Computed values

* Ba₂ZrTiO₆ (Fm3̄m): r²SCAN (remark: doubtful: it includes the strain energy of another functional's geometry) E_form -3.52 eV per atom
* Ta₂ZrC₃ (P3̄m1): PET-MAD-S 1.6 (machine-learned potential) atomic volume 11.7 Å³ per atom
* MgN₂ (I4/mmm): PET-MAD-S 1.6 (machine-learned potential) E_form 0.01 eV per atom
* TaNi₃GeSi₃ (Pm): MACE-MPA-0 (machine-learned potential) (remark: doubtful: it relaxed to a cell whose proportions differ from the given one's by over 8%) arithmetic mean of the Voigt and Reuss shear moduli 47.80 GPa, E_Hill 129.5 GPa, ν_VRH 0.354, longitudinal sound speed in the polycrystalline material 5.205 km/s, isotropic aggregate VS 2.474 km/s, elastic Debye temperature θD 346.6 K
* AgAu3S2 (C2/m), on the lattice of KAu3S2: PBE mean nearest-neighbour distance 2.432 angstrom, average nearest-neighbor distance at the 9-coordinate Ag site 3.095 angstrom
* GeSi₃O₈ (C2), -2% [001] uniaxial strain: PBEsol theoretical minimum direct band gap 4.753 eV
* Li2TeO3 (Cmm2): revTPSS hole effective mass mh* harmonically averaged over directions 1.247 m_0
* γ-WO₃, P = 4 GPa: PBE (remark: doubtful) hole effective mass mh* harmonically averaged over directions 1.782 m_0
* ZrNb₂IrSi₄ (Pm): PET-OMat-S (machine-learned potential) arithmetic mean of the Voigt and Reuss shear moduli 64.32 GPa, E_Hill 171.4 GPa, ν_VRH 0.333, longitudinal sound speed in the polycrystalline material 5.776 km/s, isotropic aggregate VS 2.892 km/s, elastic Debye temperature θD 385.7 K
* AsGaN₂ (P3m1), in the unit cell of InGaN₂: PBEsol (remark: without LO-TO splitting) ω_max(Γ) 518 cm⁻¹
* Mn₂Si₅ (P4/mmm): PBE atomic volume 13.6 Å³ per atom
* Mn₂SSe (C222), shear strain of +1.12% between the [001] and [100] directions: PBEsol net magnetic moment μ 0.00 Bohr magnetons per atom
* NaAlTe₂ (P3m1): SevenNet-0 (machine-learned potential) arithmetic mean of the Voigt and Reuss shear moduli 4.40 GPa, E_Hill 12.20 GPa, c11 27.68 GPa, c12 15.21 GPa, c13 10.91 GPa, c33 30.65 GPa
* TiSiP₂I₂ (Pm), P = 1 GPa: rev-vdW-DF2 DOS within ~0.2 eV of EF 0.326 states/eV per atom
* cubic CsGeBr3 (Pm-3m): r²SCAN B0 26 GPa
* antifluorite K2Se (Fm-3m), on the lattice of K2S: PBE min. optical phonon freq. at Γ (imag. as negative) 135.8 cm⁻¹, mean electronic dielectric constant ε∞ 3.326
* HfTi3O8 (P-42m): r²SCAN atomic volume 10.1 Å³ per atom
* TaMo₅N₆ (C2/m): MACE-MPA-0 (machine-learned potential) B0 402 GPa
* NiAs-type MnSe, biaxial ε∥ = +1%, (0001) plane: PBE (remark: doubtful: the gap is so narrow that the bands may be crossed or inverted) theoretical VBM–CBM gap 0.12 eV; vs measured: unstrained MnSe (NaCl type, Fm-3m): band gap 2.5 eV
* Heusler VFe₂Al, ε = -4.5% along [001], all other strain components zero: PET-OMat-S (machine-learned potential) min. optical phonon freq. at Γ (imag. as negative) 254.4 cm⁻¹
* FeCo₂Au₄ (R3̄m): PBE net magnetic moment μ 0.93 Bohr magnetons per atom
* GeSi₂ (Imm2), biaxial ε∥ = +1.6%, (001) plane: PET-OMAD-S (machine-learned potential) E_strained − E_unstrained 4.221 meV/atom, mean biaxial stress (tension positive) 1.990 GPa
* B3 AlSb: PET-OMat-S (machine-learned potential) atomic volume 30.2 Å³ per atom; vs measured: volume 28.86 Å³/atom (diffraction)
* GeSi₂N₄ (Cc), biaxial ε∥ = -1%, (001) plane: GFN1-xTB (tight binding) E_strained − E_unstrained 2.396 meV/atom, mean biaxial stress (tension positive) -3.576 GPa
* hexagonal BN, biaxial ε∥ = -2.25%, (0001) plane: LDA (remark: doubtful) hole effective mass mh* harmonically averaged over directions 0.865 m_0
* FeGa (Pm3̄m): LDA atomic volume 11.4 Å³ per atom; vs measured: FeGa (R-3m): volume 13.33 Å³/atom (diffraction)
* CdZnTe2 (Cm), +3% biaxial strain in the (001) plane: PBEsol atomic volume 31.8 Å³ per atom
* SnSrRu2O6 (Imm2): PBEsol net magnetic moment μ 0.20 Bohr magnetons per atom
* MgLa₂Ni₂ (P4/mbm), biaxial ε∥ = -1%, (001) plane: PET-OMAD-S (machine-learned potential) E_strained − E_unstrained 1.567 meV/atom, mean biaxial stress (tension positive) -1.173 GPa
* WMoIrAg (Pmm2), in the unit cell of WMoIrCu: PBEsol mean nearest-neighbour distance 2.685 angstrom, average nearest-neighbor distance at the 12-coordinate Ag site 2.714 angstrom
* Rb₅Cl₄I (P4/mmm), in the unit cell of Cs₅Cl₄I: HSE03 theoretical VBM–CBM gap 4.23 eV
* In₂GaP₃ (P3m1): WC electron band mass 0.06 m_0